Calculated properties

Formula  Symmetry  Case  Functional  Remark  Result  measured
cubic ordered AlSb₀.₇₅As₀.₂₅  P4̄3m, cubic  Si substitutional on Sb, on 1 of 12 sublattice sites  PBEsol  -  substitutional energy 1.0 eV  -
tetragonal Li₂TiF₆ (lithium hexafluorotitanate)  P4₂/mnm, tetragonal  (001) surface, film thickness 17.8 Å  LDA  -  ionization potential (IP) 8.6 eV  -
B1 manganous oxide  -  Sb substitutional on Mn, on 1 of 16 sublattice sites  PBE  not the ground state  density of states within about 0.4 eV of the Fermi energy 0.272 states/eV per atom; near-EF spin polarization -1.72 %; net magnetic moment of the simulation cell (spin only) 73.41 μB; max. atomic spin moment ms 4.416 μB  -
orthorhombic magnesium germanium nitride  Pna2₁, orthorhombic  (100) surface, film thickness 5.5 Å  LDA  doubtful: it includes the strain energy of another functional's geometry  specific surface energy 1.9 J/m2  -
cubic Cd₃Pd  Pm3̄m, cubic  -  r2SCAN  -  density of states within about 0.4 eV of the Fermi energy 0.307 states/eV per atom  -
ScSbSe2Te  R3m  -  MACE-MPA-0+D3(BJ) (machine-learned potential)  -  formation enthalpy -0.8 eV atom⁻¹  -
rhombohedral Al₂InLuO₆  R3, rhombohedral  -  r2SCAN  doubtful: it includes the strain energy of another functional's geometry  formation enthalpy -3.0 eV atom⁻¹  -
trigonal Mo₃TiCN₃  P3m1, trigonal  neutral Mo vacancy (site 3 of 3), 32-atom simulation cell  PBEsol  -  density of states within about 0.4 eV of the Fermi energy 0.354 states/eV per atom  -
tetragonal CoCr  P4/mmm, tetragonal  (110) surface, film thickness 6.9 Å  MEAM (force field)  -  specific surface energy 1.9 J/m2  -
trigonal WTiCN  P3m1, trigonal  -  HSEsol  -  max. atomic spin moment ms 0.726 μB  -
orthorhombic ordered GeS₀.₂₅Se₀.₂₅Te₀.₅  Pmm2, orthorhombic  -  rev-vdW-DF2  doubtful: the gap is so narrow that the bands may be inverted  average electron effective mass 0.15 m0  -
B1 titanium(IV) carbide  -  (001) surface, film thickness 12.9 Å  PBEsol  -  density of states within about 0.2 eV of the Fermi energy 0.143 states/eV per atom  -
CuGa5Se8  P-42m  neutral Cu-on-Ga antisite (site 2 of 2), 28-atom cell, from the pure elements  MACE-MPA-0 (machine-learned potential)  -  formation energy 1.3 eV  -
InTiF4  P-43m  (110) surface, 7.2 Å film  r2SCAN  -  ionization potential (IP) 3.7 eV  -
orthorhombic Ti₂Pb₄Sb₂O₁₃  Imm2, orthorhombic  neutral Sb vacancy, supercell size: 42 atoms, reference: pure elements  AM05  doubtful: it includes the strain energy of another functional's geometry  formation energy 9.9 eV  -
rhombohedral diantimony triselenide  -  nanosheet, 3-layer slab  PBE+D4  -  electron affinity χ 4.9 eV  Sb2Se3 (Pnma): electron affinity = 4.15 eV
monoclinic ordered Ga₀.₅Al₀.₅As  Cm, monoclinic  (010) surface, film thickness 4.0 Å  PBEsol  -  specific surface energy 0.6 J/m2  -
rock-salt hafnium(III) nitride  -  (001) surface, film thickness 11.3 Å  PBE  -  density of states within about 0.2 eV of the Fermi energy 0.315 states/eV per atom  -
tetragonal FeLaSi  P4/nmm, tetragonal  (100) surface, film thickness 16.2 Å  revPBE  doubtful  vacuum work function 3.0 eV  FeLaSi (P4/nmm): work function = 3.2 eV (powder)
tetragonal strontium titanium trioxide  -  (100) surface, film thickness 11.1 Å  HSE06  -  electron affinity χ 3.2 eV  SrTiO3 (Pm-3m): electron affinity = 3.9 eV
tetragonal Al₃AsSb₂  P4̄m2, tetragonal  neutral Sb vacancy (site 3 of 3), supercell size: 24 atoms, reference: pure elements  MACE-MPA-0 (machine-learned potential)  -  formation energy 3.0 eV  -
rhombohedral WTeO₆  R3̄, rhombohedral  (101̄0) surface, film thickness 7.3 Å  PBE  -  ionization potential (IP) 7.7 eV  -
CuAu-type PtNi  -  (110) surface, film thickness 5.8 Å  PBE  -  magnetization M 0.6 μB/atom  -
monoclinic TiSiGe  P2/c, monoclinic  (001) surface, film thickness 9.0 Å  r2SCAN  -  specific surface energy 1.7 J/m2  -